We ran PBEsol on rock-salt CdTe (Fm-3m) and found that its volume is 27.1 Å3/atom. When CdTe (F-43m) is measured, the volume is 34.01 Å³/atom (diffraction).
When YLiH<sub>2</sub>F<sub>2</sub> (R3m) is calculated with HSE06@PBE, the computed smallest direct gap is 5.001 eV.
When TiO<sub>2</sub> (P3<sub>2</sub>21) (under biaxial strain of -1.5% in the (0001) plane) is calculated with PBEsol0, the computed smallest direct gap is 5.902 eV. In the lab, unstrained TiO2 (anatase, I41/amd) shows a smallest direct gap of 3.5 eV.
When Au<sub>3</sub>Sn<sub>2</sub>Sb<sub>2</sub> (Cm) is calculated with PBEsol, the density ρ is 10.98 g cm⁻³, the average nearest-neighbor distance ⟨d<sub>NN</sub>⟩ is 2.838 Å, the cell length a is 13.16 Å, the b-axis length is 4.322 Å, the lattice constant c is 6.142 Å and the cell angle beta (conventional cell) is 111.9 deg.
We ran PBE on GeSi<sub>3</sub>O<sub>8</sub> (C2) and found that its polycrystalline shear modulus in the Voigt-Reuss-Hill approximation is 33.92 GPa, its Hill Young's modulus E<sub>H</sub> is 61.34 GPa, its ν (Hill average) is -0.096, its aggregate compressional wave velocity V<sub>P</sub> is 4.924 km/s and its aggregate shear-wave velocity V<sub>S</sub> is 3.631 km/s.
When NaCrWS<sub>4</sub> (P2/m) is calculated with MACE-MPA-0 (machine-learned potential), the E<sub>f</sub> is -0.70 eV/atom.
We ran GFN1-xTB (tight binding) on In<sub>3</sub>PAs<sub>2</sub> (I-4m2) and found that its stiffness matrix element C44 is 21.38 GPa, its ν (Hill average) is 0.366, its hardness (Vickers, empirical estimate) is 2.546 GPa, its aggregate compressional wave velocity V<sub>P</sub> is 3.887 km/s, its aggregate shear-wave velocity V<sub>S</sub> is 1.787 km/s and its elastic-constant Debye temperature T<sub>D</sub> is 198.5 K.
When Mo<sub>2</sub>S<sub>3</sub>Se (Pmn2<sub>1</sub>) (under biaxial strain of +1.5% in the (010) plane) is calculated with HSE06@PBE, the computed smallest direct gap is 1.598 eV.